crystal	symmetry	system	theory	remark	total magnetic moment per atom [μB per atom]	experimental value
Co-Mn compound CoMn	P-3m1	-	HSE	-	2.81	-
Pt-Co-Ni compound PtCo4Ni3	Pmm2	+1% biaxial strain in the (010) plane	r²SCAN	-	1.25	-
NpH3 (neptunium hydride)	P-3m1	+3.6% biaxial strain in the (0001) plane	HSE12	-	0.00	-
Co21Ga2B6 (cobalt gallium boride)	Fm-3m	-	BEEF-vdW	-	0.75	-
RuCoSi (ruthenium cobalt silicide)	P4/nmm	-	r2SCAN-L	-	0.39	-
CuOF	C2/m	-	GGA-PBEsol	-	0.27	-
VNb2Se4Te2	P3m1	-	rev-vdW-DF2	-	0.11	-
full-Heusler FeCo2Si	-	-	HSE	-	1.50	saturation moment per atom = 1.45 μB (polycrystal, 4.2 K, SQUID magnetometry)
La2Rh4CoAs3 (lanthanum rhodium cobalt arsenide)	P-4m2	-	r²SCAN	-	0.22	-
Fe-Ni compound Fe3Ni2	P4/mmm	-	HSE	doubtful: it relaxed to a cell whose proportions differ from the given one's by over 8%	2.27	Fe0.6Ni0.4 (alloy, Fm-3m): saturation moment per atom = 1.673 μB (5 K, SQUID magnetometry)
RbCeS2 (rubidium cerium sulfide)	R-3m	-	mTASK	-	0.25	-
MoMn3Te8 (molybdenum manganese telluride)	R-3m	-	rev-vdW-DF2+SOC	-	0.74	-